DFT results

LaRh₂As [Cmcm, orthorhombic] | r²SCAN+rVV10 | cell volume per atom: 19.2 Å³/atom
Ni₈CuZn₂Si₁₂P [F-43m, cubic] | PBEsol | cell volume per atom: 13.0 Å³/atom
Ac3GeN [Pm-3m] | r²SCAN | cell volume per atom: 29.0 Å³/atom
ZrTe [I41md] | r²SCAN+rVV10 | cell volume per atom: 24.1 Å³/atom [measured: ZrTe (P-6m2): volume = 23.63 Å³/atom (diffraction)]
Pb₃CdS₄ [R-3m, rhombohedral] | r²SCAN+rVV10 | cell volume per atom: 24.5 Å³/atom
Zr₃Sb [P4₂/n, tetragonal] | PBEsol | cell volume per atom: 22.4 Å³/atom
HfTe₃O₈ [Ia-3, cubic] | r²SCAN | cell volume per atom: 15.3 Å³/atom [measured: volume = 14.99 Å³/atom (diffraction)]
HfTiTe [P4/nmm, tetragonal] | optB86b-vdW | cell volume per atom: 22.5 Å³/atom
CoAl3O6 [R3], no spin | r²SCAN | cell volume per atom: 8.5 Å³/atom
Ta₄₁Si₂₃ [P422, tetragonal] | r²SCAN | cell volume per atom: 15.9 Å³/atom
Sn₂(BF₄)F₃ [P2₁/m, monoclinic], spin polarisation off | r²SCAN+rVV10 | cell volume per atom: 15.1 Å³/atom [measured: Sn2(BF4)F3 (P21/c): volume = 16.80 Å³/atom (diffraction)]
Bi₄As₃Te [Pm, monoclinic] | r²SCAN+rVV10 | cell volume per atom: 29.3 Å³/atom
CaTh4(AsO4)6 [I-4m2] | r²SCAN | cell volume per atom: 14.4 Å³/atom
Ag2ZnF4 [Pbca] | r²SCAN | cell volume per atom: 13.5 Å³/atom
CsHf₁₂In₃Bi₃ [C2/m, monoclinic] | r²SCAN+rVV10 | cell volume per atom: 24.6 Å³/atom
Y₅Hf₃N₈ [R-3m, rhombohedral] | r²SCAN | cell volume per atom: 13.3 Å³/atom
BaFeO4 [Pnma] | r²SCAN | cell volume per atom: 15.2 Å³/atom [measured: volume = 15.08 Å³/atom (diffraction)]
ZnBe₄S₅ [I-4, tetragonal] | r²SCAN | cell volume per atom: 15.4 Å³/atom
Na2Hf6N7 [R-3m] | r²SCAN+rVV10 | cell volume per atom: 13.2 Å³/atom
V3(PO4)2 [P4332] | r²SCAN | cell volume per atom: 10.3 Å³/atom
ordered Ga₀.₂₅Al₀.₇₅N [P3m1, trigonal] | r²SCAN | cell volume per atom: 10.7 Å³/atom
Mg₄Sc₃Sb₂N₉ [C2/m, monoclinic] | r²SCAN+rVV10 | cell volume per atom: 10.8 Å³/atom
CsCe₂₄O₄₈ [C2/m, monoclinic] | r²SCAN | cell volume per atom: 15.0 Å³/atom
Hg₅Ta₂Te₂S₂ [P-3m1, trigonal] | r²SCAN | cell volume per atom: 26.7 Å³/atom